{"compound": "CuPbF6", "space_group": "R-3", "method": "PBEsol+DMFT", "computed bandgap energy [eV]": 2.9}
{"compound": "CsCd4Bi3", "space_group": "P4/mmm", "system": "+2.4% uniaxial strain along [110], other dimensions held", "method": "HSE06", "computed bandgap energy [eV]": 0.0}
{"compound": "Na2MgSiS4", "space_group": "I-42m", "system": "on the lattice of Na2MgGeS4", "method": "HSE06", "computed bandgap energy [eV]": 4.1}
{"compound": "Hg2MgSTe2", "space_group": "I-4m2", "system": "+1% biaxial strain in the (110) plane", "method": "PBEsol", "remark": "doubtful: the gap is so narrow that the bands may be crossed or inverted", "computed bandgap energy [eV]": 0.1}
{"compound": "GaAl5SbAs5", "space_group": "Pmm2", "system": "+4.5% shear strain between [100] and [010]", "method": "HSE06", "computed bandgap energy [eV]": 1.6}
{"compound": "ZrPt2S6", "space_group": "C2/m", "method": "GLLB-SC", "computed bandgap energy [eV]": 1.7}
{"compound": "Cu2PbSe2Te", "space_group": "Imm2", "system": "on the lattice of Cu2GeSe2Te", "method": "HSE06", "computed bandgap energy [eV]": 0.0}
{"compound": "Al3VO7", "space_group": "R3m", "system": "on the lattice of Ga3VO7", "method": "HSE06", "computed bandgap energy [eV]": 4.8}
{"compound": "AgCNS", "space_group": "C2/c", "system": "+1.5% uniaxial strain along [100]", "method": "N12-SX", "computed bandgap energy [eV]": 3.4, "experimental value": "AgCNS (C2/c): band gap 3.4 eV (powder, nanostructure, diffuse reflectance)"}
{"compound": "Rb2PdNiH6", "space_group": "P-3m1", "system": "on the lattice of K2PdNiH6", "method": "PBEsol", "computed bandgap energy [eV]": 0.0}
{"compound": "ZrTi5AlAs2", "space_group": "Amm2", "method": "PBEsol", "computed bandgap energy [eV]": 0.0}
{"compound": "LaCuN3", "space_group": "R-3m", "method": "v2-sregTM", "computed bandgap energy [eV]": 0.0}
{"compound": "C18H10Cl2O2S2", "space_group": "P-1", "system": "-1.5% uniaxial strain along [100]", "method": "DD-PBE0", "computed bandgap energy [eV]": 2.9, "experimental value": "unstrained C18H10Cl2O2S2 (P-1): optical gap 2.08 eV (295 K, optical spectroscopy)"}
{"compound": "ordered AlP0.5As0.5", "space_group": "P-4m2", "method": "DD-RSH-CAM", "computed bandgap energy [eV]": 2.0}
{"compound": "ordered Mg0.5Hg0.5S0.75Se0.25", "space_group": "C2/m", "method": "LDA", "computed bandgap energy [eV]": 0.0}
{"compound": "Mg2LaTaO6", "space_group": "R-3", "system": "+3% uniaxial strain along [11-20], other dimensions held", "method": "DD-RSH-CAM", "computed bandgap energy [eV]": 6.9}
{"compound": "CrRu2MgZn", "space_group": "Pmmn", "method": "HSE06", "computed bandgap energy [eV]": 0.0}
{"compound": "Mg5PdIn2", "space_group": "I4/mmm", "system": "+0.5% biaxial strain in the (001) plane", "method": "HSE06", "computed bandgap energy [eV]": 0.0}
{"compound": "Nb2VSnSe8", "space_group": "P3m1", "method": "TM", "computed bandgap energy [eV]": 0.0}
{"compound": "ilmenite-type zinc metasilicate", "method": "HSE06", "computed bandgap energy [eV]": 5.9}
{"compound": "B8 aluminium phosphide", "system": "-0.75% biaxial strain in the (11-20) plane", "method": "LDA", "computed bandgap energy [eV]": 0.0, "experimental value": "unstrained AlP (F-43m): band gap 2.45 eV (300 K)"}
{"compound": "wolframite-type indium tantalate", "method": "DD-RSH-CAM", "computed bandgap energy [eV]": 6.3}
{"compound": "In3AlP3As", "space_group": "Amm2", "method": "mBJ", "computed bandgap energy [eV]": 1.5}
{"compound": "TiW2TaC4", "space_group": "P2/m", "method": "HSE06", "computed bandgap energy [eV]": 0.0}